Calculated properties

Within DFT (r2SCAN), monoclinic Ni3(PO4)(P2O7) (space group P2_1/c, #14) is found to have a cell volume per atom of 11.3 Å³/atom.
monoclinic Pt2Se3 (space group C2/m, #12) was studied in DFT (r2SCAN), where its cell volume per atom equals 21.5 Å³/atom.
Measurements on SrMnO3 (P63/mmc) find a volume of 11.64 Å³/atom (diffraction). cubic strontium manganese trioxide (space group Pm-3m, #221) was studied in DFT (r2SCAN), where its cell volume per atom equals 10.9 Å³/atom.
Within r²SCAN+rVV10, monoclinic Na3Sr2Cl7 (space group Cm, #8) (non-spin-polarized) is found to have a cell volume per atom of 24.4 Å³/atom.
tetragonal Ba4In2Te2Se5 (space group P4/mbm, #127) was studied in DFT (r2SCAN), where its cell volume per atom equals 33.2 Å³/atom.
Within DFT (r2SCAN), Sc4Co7Ge6 (space group Im-3m) is found to have a cell volume per atom of 14.0 Å³/atom.
Within r²SCAN+rVV10, tetragonal LiSn4Se5 (space group I4/m, #87) is found to have a cell volume per atom of 25.0 Å³/atom.
Within DFT (r2SCAN), CaZnGa (space group Imm2) is found to have a cell volume per atom of 20.6 Å³/atom.
Measurements on HgS (P3221) find a volume of 23.55 Å³/atom (diffraction). Within HSE06+D3, cinnabar (HgS) (space group P3221) is found to have a cell volume per atom of 23.0 Å³/atom.
orthorhombic TaNiAs (space group Pnma, #62) was studied in r²SCAN+rVV10, where its cell volume per atom equals 13.9 Å³/atom.
Ta4C3 (space group C2/m) was studied in DFT (r2SCAN), where its cell volume per atom equals 12.3 Å³/atom.
orthorhombic germanium diarsenide (space group Pbam, #55) was studied in r²SCAN+D4, where its cell volume per atom equals 24.2 Å³/atom.
Ti2CrB2 (space group P4/mbm) was studied in DFT (r2SCAN), where its cell volume per atom equals 10.8 Å³/atom.
Experimentally, Ti3O (P-31c) has a volume of 13.72 Å³/atom (diffraction). Ti3O (space group R-3c) (no spin) was studied in DFT (r2SCAN), where its cell volume per atom equals 13.6 Å³/atom.
Within DFT (r2SCAN), monoclinic lithium trititanate (space group P2_1/m, #11) is found to have a cell volume per atom of 10.9 Å³/atom.
tetragonal Sr3In2 (space group I4/mmm, #139) was studied in r²SCAN+rVV10, where its cell volume per atom equals 37.1 Å³/atom.
orthorhombic Mn5Al (space group Cmmm, #65) (non-spin-polarized) was studied in DFT (r2SCAN), where its cell volume per atom equals 10.9 Å³/atom.
Within r²SCANh, tetragonal lead zirconate titanate 50/50 (space group I4mm, #107) is found to have a cell volume per atom of 13.5 Å³/atom.
Within r²SCAN+rVV10, Mg2Cd2TeSe3 (space group C2) is found to have a cell volume per atom of 28.7 Å³/atom.
tetragonal ScZrBi (space group I4/mmm, #139) was studied in DFT (r2SCAN), where its cell volume per atom equals 24.3 Å³/atom.
Within DFT (r2SCAN), tetragonal Ti4CN3 (space group I4/mmm, #139) is found to have a cell volume per atom of 9.6 Å³/atom.
Experimentally, SrGa2O4 (P21/c) has a volume of 14.42 Å³/atom (diffraction). Within hybrid DFT (HSE06), SrGa2O4 (space group P21/c) is found to have a cell volume per atom of 14.5 Å³/atom.
Within r²SCAN+rVV10, monoclinic Sc4Se3S2 (space group C2/m, #12) is found to have a cell volume per atom of 20.8 Å³/atom.
Within DFT (r2SCAN), tetragonal ZnBeSi2N4 (space group I-4, #82) is found to have a cell volume per atom of 9.3 Å³/atom.